We ran r2SCAN on Br_Te in BiYLaTe (No. 160) (1/7 substitution) and found that its lattice constant a is 4.531 Å, its lattice constant c is 22.14 Å, its mean distance from the doped site to its 6 nearest neighbours is 3.292 Å and its change in volume per atom is -0.496 %.
We ran r2SCAN on ordered Hf0.5Zr0.5Zn (No. 123) and found that its lattice constant a is 3.296 Å and its lattice constant c is 6.622 Å.
We ran r2SCAN on Si2CN4 (No. 7) and found that its lattice constant a is 7.373 Å, its lattice constant b is 5.465 Å and its lattice constant c is 4.847 Å.
When ZnLaSi (No. 194) is calculated with r2SCAN, the lattice constant a is 4.212 Å and the lattice constant c is 17.65 Å.
We ran r2SCAN on Co_Ni (site 5 of 5) in Ni12PtSb3 (No. 123) (4.17% Co doping) (remark: doubtful: the cells may be in different spin or electronic states, so their differences needn't come from the stated change) and found that its lattice constant a is 3.676 Å, its lattice constant c is 14.69 Å, its mean distance from the doped site to its 12 nearest neighbours is 2.605 Å and its change in volume per atom is 0.479 %.
When Sc_Ti in a sheet of Ti2ZrHfS8 (1/6 substitution) is calculated with r2SCAN, the lattice constant a is 3.568 Å, the lattice constant b is 12.33 Å, the height between the outermost atoms is 2.970 Å, the mean distance from the doped site to its 6 nearest neighbours is 2.569 Å and the change in area per atom is 0.403 %.
We ran r2SCAN on Ti3Se5 (P-1) and found that its lattice constant a is 6.238 Å, its lattice constant b is 7.043 Å and its lattice constant c is 8.664 Å.
When Hf4FeSi (P4/mcc) is calculated with r2SCAN, the lattice constant a is 6.367 Å, the lattice constant c is 5.487 Å, the density is 11.91 g/cm³, the mean distance to the nearest neighbour is 2.659 Å and the shortest distance between two atoms is 2.642 Å.
We ran HSE06 on an ultrathin sheet of WSTe and found that its lattice constant a is 3.333 Å and its height between the outermost atoms is 3.359 Å.
We ran HSE06 on Te_Br in H6AlO4Br (No. 15) (1/4 substitution) and found that its lattice constant a is 9.252 Å, its lattice constant b is 13.45 Å, its lattice constant c is 5.200 Å, its mean distance from the doped site to its 6 nearest neighbours is 2.538 Å and its change in volume per atom is 2.425 %.
When B_C (site 1 of 2) in AlTi4C3 (No. 194) (5.56% B doping) is calculated with r2SCAN, the lattice constant a is 3.079 Å, the lattice constant c is 23.61 Å, the mean distance from the doped site to its 6 nearest neighbours is 2.187 Å and the change in volume per atom is 0.561 %.
When Sb substituting for Ge (6-fold site) in EuCoGe3 (I4mm) (1 in 15) is calculated with PBEsol, the lattice constant a is 4.274 Å, the lattice constant c is 9.828 Å, the mean distance from the doped site to its 2 nearest neighbours is 2.421 Å and the change in volume per atom is 2.087 %.
We ran r2SCAN on In_Pb (site 1 of 4) in Sn2Pb4Se5Te (No. 156) (1/12 substitution) and found that its lattice constant a is 4.360 Å, its lattice constant c is 21.42 Å, its mean distance from the doped site to its 6 nearest neighbours is 3.066 Å and its change in volume per atom is -1.510 %.
When AlV4MgC2 (No. 187) is calculated with r2SCAN, the lattice constant a is 2.917 Å and the lattice constant c is 13.57 Å.
We ran r2SCAN on Se_Sb (site 2 of 2) in Y6As2Sb3Bi (No. 2) (1/12 substitution) and found that its lattice constant a is 4.295 Å, its lattice constant b is 8.623 Å, its lattice constant c is 9.616 Å, its mean distance from the doped site to its 6 nearest neighbours is 3.079 Å and its change in volume per atom is -0.787 %.
When Zn_Cu (4-fold site) in Al2Cu9Sr3 (No. 12) (1/18 substitution) is calculated with r2SCAN, the lattice constant a is 10.90 Å, the lattice constant b is 12.47 Å, the lattice constant c is 4.191 Å, the mean distance from the doped site to its 4 nearest neighbours is 2.537 Å and the change in volume per atom is 0.649 %.
When Br_Se (4-fold site) in Mo6LaSe8 (No. 148) (1/16 substitution) is calculated with r2SCAN, the lattice constant a is 9.630 Å, the lattice constant c is 12.03 Å, the mean distance from the doped site to its 4 nearest neighbours is 2.730 Å and the change in volume per atom is 1.080 %.
We ran r2SCAN on SnSi2N4 (No. 6) and found that its lattice constant a is 7.895 Å, its lattice constant b is 3.065 Å and its lattice constant c is 7.986 Å.
When W substituting for Hf in HfCo2Ga (P63/mmc) (25% W) is calculated with r2SCAN, the lattice constant a is 3.991 Å, the lattice constant c is 7.863 Å, the mean distance from the doped site to its 14 nearest neighbours is 2.750 Å and the change in volume per atom is -2.562 %.
When Sc6As2Te3Se (No. 12) is calculated with r2SCAN, the lattice constant a is 17.62 Å, the lattice constant b is 3.985 Å and the lattice constant c is 8.100 Å.
When TiNbCo8Cu2 (Cm) is calculated with r2SCAN (remark: doubtful), the lattice constant a is 8.117 Å, the lattice constant b is 4.692 Å and the lattice constant c is 8.154 Å.
We ran r2SCAN on cubic K2SiH6 (Fm-3m) and found that its lattice constant a is 7.747 Å. Experimentally, it has a = 7.843 Å (powder X-ray diffraction).
When Be substituting for Ag in L12 Pt3Ag (1 in 8) is calculated with PBEsol, the lattice constant a is 3.923 Å, the mean distance from the doped site to its 12 nearest neighbours is 2.711 Å and the change in volume per atom is -1.241 %.
When Se substituting for O in LiNbO2 (P63/mmc) (2.78% Se) is calculated with HSE06, the lattice constant a is 2.909 Å, the lattice constant c is 10.53 Å, the mean distance from the doped site to its 6 nearest neighbours is 2.377 Å and the change in volume per atom is 2.430 %.
When Sc5Sb4Se (No. 87) is calculated with r2SCAN, the lattice constant a is 9.164 Å, the lattice constant c is 5.821 Å, the density is 5.373 g/cm³, the mean distance to the nearest neighbour is 2.864 Å and the mean distance from Sb to its 6 nearest neighbours is 2.914 Å.
When Fe_Sn in SnCdAg2SSe3 (No. 8) (1/4 substitution) is calculated with r2SCAN, the lattice constant a is 8.264 Å, the lattice constant b is 8.386 Å, the lattice constant c is 7.370 Å, the mean distance from the doped site to its 4 nearest neighbours is 2.353 Å and the change in volume per atom is -2.232 %.
When Al_Hg in HgCd2MgTe4 (No. 121) (1/4 substitution) is calculated with r2SCAN, the lattice constant a is 6.565 Å, the lattice constant c is 12.98 Å, the mean distance from the doped site to its 4 nearest neighbours is 2.671 Å and the change in volume per atom is -0.048 %.
We ran r2SCAN on Ni_Cr in ZnCrZr2 (No. 123) (1/8 substitution) and found that its lattice constant a is 3.281 Å, its lattice constant c is 6.805 Å and its change in volume per atom is 3.353 %.
When As_O (site 3 of 3) in ZrSi2O6 (No. 15) (1/24 substitution) is calculated with HSE06, the lattice constant a is 10.07 Å, the lattice constant b is 9.124 Å, the lattice constant c is 5.522 Å, the mean distance from the doped site to its 2 nearest neighbours is 2.277 Å and the change in volume per atom is 3.161 %.
When Zr_Hf in C14 Mn2Hf (No. 194) (1/12 substitution) is calculated with r2SCAN (remark: doubtful), the lattice constant a is 5.151 Å, the lattice constant c is 8.452 Å, the mean distance from the doped site to its 16 nearest neighbours is 3.090 Å and the change in volume per atom is 13.73 %.
We ran r2SCAN on In_Al (site 1 of 7) in Al7GaN7As (No. 6) (1/14 substitution) and found that its lattice constant a is 5.230 Å, its lattice constant b is 3.240 Å, its lattice constant c is 11.30 Å, its mean distance from the doped site to its 4 nearest neighbours is 2.149 Å and its change in volume per atom is 2.587 %.
We ran r2SCAN on GaZn2Ir3 (No. 65) and found that its lattice constant a is 4.259 Å, its lattice constant b is 12.78 Å, its lattice constant c is 6.025 Å, its density is 15.74 g/cm³, its mean distance to the nearest neighbour is 2.593 Å and its shortest distance between two atoms is 2.577 Å.